Calculated properties

Compound; Space group; System; Method; Remark; ω_max(Γ) [cm-1]; lab value
CaSc2ZrO6; R3; under 5 GPa; PBEsol; without LO-TO splitting; 676; -
Au2SiSe3; Cmc21; -; rVV10; "doubtful: it relaxed to a cell whose proportions differ from the given one's by over 8%; without LO-TO splitting"; 404; -
RuO4; I-42m; at 3 GPa; vdW-DF3-opt2; without LO-TO splitting; 939; -
antiferrodistortive strontium titanate; -; +2% [100] uniaxial strain; r2SCAN; without LO-TO splitting; 827; unstrained SrTiO3 (cubic perovskite, Pm-3m): highest zone-centre phonon 546 cm⁻¹ (earlier experimental reports)
K4H2ClBr; P2/m; under 6 GPa; r2SCAN; without LO-TO splitting; 847; -
Sc3RuAg2; P4/mmm; +2% uniaxial strain along [001], other dimensions held; HSE06; without LO-TO splitting; 297; -
ordered In0.75Ga0.25P0.75As0.25; Amm2; -; SevenNet-0 (machine-learned potential); without LO-TO splitting; 323; -
LiMoOsIn; F-43m; -; HSE12s; without LO-TO splitting; 431; -
chalcopyrite CuBSe2; -; -1.5% equibiaxial strain in (100); HISS+SOC; without LO-TO splitting; 647; -
In3Al4Sb7; R3m; -; PET-OMat-S (machine-learned potential); without LO-TO splitting; 307; -
La4Ag3Zn; P4/mmm; under 8 GPa; PBEsol; without LO-TO splitting; 148; -
ordered Cs0.25K0.25Rb0.5MgP; I4mm; -; r²SCAN+D3(BJ)-ATM; without LO-TO splitting; 345; -
LiGeP; R3m; -; PET-OMAD-S (machine-learned potential); without LO-TO splitting; 353; -
B2 MnPd; Pm-3m; +1.8% shear strain between [110] and [001]; r2SCAN; "not the ground state; without LO-TO splitting"; 212; -
LiNbOsGe; F-43m; -; MACE-MPA-0+D3(BJ) (machine-learned potential); without LO-TO splitting; 459; -
Zr3NiO; Cmcm; -0.75% equibiaxial strain in (010); PET-OMAD-S (machine-learned potential); without LO-TO splitting; 451; -